Within GFN1-xTB (tight binding), Al4P3Sb (space group Amm2) is found to have a cell volume per atom of 22.1 Å³/atom.

Within GGA-PBEsol, GaIn4P5 (space group R3m) is found to have a cell volume per atom of 24.3 Å³/atom.

InNaS2 (space group R-3m) was studied in GGA-PBEsol, where its cell volume per atom equals 20.7 Å³/atom. Experimentally, InNaS2 (R-3m) has a volume of 20.76 Å³/atom (diffraction).

Within MACE-MPA-0 (machine-learned potential), AuCa3Ru2 (space group P4/mmm) is found to have a cell volume per atom of 22.0 Å³/atom.

Within HISS, MnSe4Zn3 (space group P-42m) is found to have a cell volume per atom of 23.5 Å³/atom.

AlCuPd2 (space group P4/mmm) was studied in LDA, where its cell volume per atom equals 13.0 Å³/atom.

Within BEEF-vdW, Co2SnTi (space group I4/mmm) is found to have a cell volume per atom of 14.2 Å³/atom. Measurements on Co2SnTi (Fm-3m) find a volume of 14.02 Å³/atom (diffraction).

chalcopyrite AgInSe2 (space group I-42d) was studied in r²SCAN, where its cell volume per atom equals 28.1 Å³/atom. Experiment gives it a volume of 27.00 Å³/atom (diffraction).

Within r2SCAN-L, Au4V (space group I4/mmm) ((001) plane strained biaxially by -1.5%) is found to have a cell volume per atom of 17.0 Å³/atom.

Within HSE06, Li3SbSe4 (space group I-42m) is found to have a cell volume per atom of 25.3 Å³/atom.

CaGa3Al4 (space group P4/mmm) was studied in r²SCAN, where its cell volume per atom equals 19.5 Å³/atom.

Ga2AlPAs2 (space group I-4m2) was studied in r²SCAN, where its cell volume per atom equals 21.9 Å³/atom.

Sr2MnO2F2 (space group I4/mmm) was studied in HSE06 (remark: not the ground state), where its cell volume per atom equals 14.5 Å³/atom.

Al2CS (space group P-4m2) was studied in r²SCAN, where its cell volume per atom equals 15.2 Å³/atom.

Within HSE06, BIn2P3 (space group Imm2) is found to have a cell volume per atom of 20.1 Å³/atom.

Within PET-OMAD-S (machine-learned potential), AlAsHNa (space group P63mc) (uniaxially strained by +1% along [11-20]) is found to have a cell volume per atom of 18.6 Å³/atom.

Fr2KBr3 (space group P-3m1) was studied in r²SCAN, where its cell volume per atom equals 46.2 Å³/atom.

Se4TiZr (space group P2/m) (uniaxially strained by -2% along [010]) was studied in HSE06+D3(BJ), where its cell volume per atom equals 21.7 Å³/atom. Measurements on unstrained Se4TiZr (P2/m) find a volume of 23.13 Å³/atom (diffraction).

RhSn (space group P63/mmc) was studied in PET-MAD-S 1.6 (machine-learned potential), where its cell volume per atom equals 19.0 Å³/atom. Experiment gives RhSn (P213) a volume of 16.92 Å³/atom (diffraction).

Within vdW-DF-cx, AgF6K (space group R-3m) (at 1.5 GPa) is found to have a cell volume per atom of 14.5 Å³/atom.

Cd2GaNaS4 (space group I-42m) was studied in rev-vdW-DF2, where its cell volume per atom equals 24.8 Å³/atom.

Within PET-OMat-S (machine-learned potential), Co2Cu2NiPt (space group P4/mmm) is found to have a cell volume per atom of 12.1 Å³/atom.

Within vdW-DF, MgTe (magnesium telluride) (space group F-43m) is found to have a cell volume per atom of 35.6 Å³/atom. Measurements on MgTe (P63mc) find a volume of 32.42 Å³/atom (diffraction).

Within r²SCAN, MgZn3Se3Te (space group P3m1) (-0.5% biaxial strain in the (11-20) plane) is found to have a cell volume per atom of 24.9 Å³/atom.